Calculated properties

## iron diboride (Pmmn)
HSE results
density of states within about 0.2 eV of the Fermi level: 0.082 states/eV per atom

## AuAg (P2_1/m)
WC results
density of states within about 0.2 eV of the Fermi level: 0.259 states/eV per atom
mean Fermi velocity: 11.61 10⁵ m/s

## Fe4Cd3Ge (P4/mmm), on the lattice of Fe4Al3Ge
optB86b-vdW results
density of states within about 0.2 eV of the Fermi level: 0.867 states/eV per atom
spin polarisation near the Fermi level: -55.75 %
largest spin moment on one atom: 1.771 μB

## BaHgBi (P6_3/mmc)
WC results
density of states within about 0.2 eV of the Fermi level: 0.485 states/eV per atom

## RhAlCu2 (Pmm2), -3% biaxial strain in the (001) plane
LAK results
density of states within about 0.2 eV of the Fermi level: 0.372 states/eV per atom

## UGe3 (Pm-3m)
AM05+SOC results
density of states within about 0.2 eV of the Fermi level: 1.232 states/eV per atom
mean Fermi velocity: 2.406 10⁵ m/s

## Cd2CoPtN (P4/mmm)
WC results
density of states within about 0.2 eV of the Fermi level: 0.444 states/eV per atom

## GdAgIn (P-62m), on the lattice of GdCuIn
GGA-PBEsol results
density of states within about 0.2 eV of the Fermi level: 0.488 states/eV per atom
spin polarisation near the Fermi level: -6.93 %
largest spin moment on one atom: 6.824 μB

## Au4Ag3 (Immm)
r²SCAN+SOC results
density of states within about 0.2 eV of the Fermi level: 0.236 states/eV per atom

## chromium (Im-3m), +1% biaxial strain in the (001) plane
r²SCAN results
density of states within about 0.2 eV of the Fermi level: 0.630 states/eV per atom
mean Fermi velocity: 5.546 10⁵ m/s
energy relative to the unstrained cell: 4.125 meV/atom
mean in-plane stress, positive in tension: 5.830 GPa

## NiCoGe (I4mm)
LDA results
density of states within about 0.2 eV of the Fermi level: 0.804 states/eV per atom
mean Fermi velocity: 2.714 10⁵ m/s
largest spin moment on one atom: 0.000 μB

## L12 TiCo3 (Pm-3m), +0.75% uniaxial strain along [111]
r²SCAN results
remark: doubtful
density of states within about 0.2 eV of the Fermi level: 0.836 states/eV per atom
mean Fermi velocity: 2.786 10⁵ m/s
spin polarisation near the Fermi level: -92.25 %
largest spin moment on one atom: 1.281 μB
energy relative to the unstrained cell: 0.575 meV/atom
uniaxial stress, positive in tension: 2.507 GPa

## Mn3Ge (Pm-3m), +1.5% uniaxial strain along [001]
GGA-PBEsol results
density of states within about 0.2 eV of the Fermi level: 1.122 states/eV per atom
mean Fermi velocity: 1.877 10⁵ m/s
spin polarisation near the Fermi level: 60.50 %
largest spin moment on one atom: 1.691 μB
magnetocrystalline anisotropy (positive for an easy axis): -0.029 meV/atom
magnetocrystalline anisotropy per volume (positive for an easy axis): -0.403 MJ/m³
experimental value: Mn3Ge (P63/mmc): ordered moment 2.2 μB (for Mn, give or take 0.1, at 10 K, by polarised neutron diffraction, on a single crystal); unstrained Mn3Ge (D0_22, I4/mmm): magnetic anisotropy constant 0.91 MJ/m³ (298 K)

## BaSrTiRuO6 (F-43m)
r²SCAN+D3(BJ) results
density of states within about 0.2 eV of the Fermi level: 0.212 states/eV per atom
spin polarisation near the Fermi level: -100 %
largest spin moment on one atom: 1.244 μB

## Al5N2P2Bi (I-4m2)
HSE results
remark: doubtful
density of states within about 0.2 eV of the Fermi level: 0.193 states/eV per atom

## AgCu2Cl4 (P-42m), at 1 GPa
AM05 results
remark: doubtful: the average over energy may be far from the value at the Fermi level itself, and can even change the other way
density of states within about 0.2 eV of the Fermi level: 1.055 states/eV per atom

## Fe2Pd3Ni3 (Pm), -0.75% biaxial strain in the (001) plane
AM05 results
density of states within about 0.2 eV of the Fermi level: 1.034 states/eV per atom
spin polarisation near the Fermi level: -63.14 %
largest spin moment on one atom: 2.775 μB

## Sc6O (P-31m), -2.4% biaxial strain in the (0001) plane
r²SCAN+rVV10 results
density of states within about 0.2 eV of the Fermi level: 1.434 states/eV per atom

## CrMnPt6 (P4/mmm)
GGA-PBEsol results
density of states within about 0.2 eV of the Fermi level: 1.132 states/eV per atom
spin polarisation near the Fermi level: 50.41 %
largest spin moment on one atom: 3.714 μB

## Co4Ga3Al (R-3m), at 3 GPa
HSE results
density of states within about 0.2 eV of the Fermi level: 0.247 states/eV per atom

## TiSnS2Se2 (Cm), -2.4% uniaxial strain along [010], other dimensions held
HISS results
density of states within about 0.2 eV of the Fermi level: 0.108 states/eV per atom

## AlRh (C2/m), on the lattice of AlCu
GGA-PBEsol results
density of states within about 0.2 eV of the Fermi level: 0.514 states/eV per atom

## NbNi5 (F-43m)
HSE results
density of states within about 0.2 eV of the Fermi level: 0.399 states/eV per atom

## Y5Cu4Ga (P4/mmm)
vdW-DF3-opt1 results
density of states within about 0.2 eV of the Fermi level: 0.632 states/eV per atom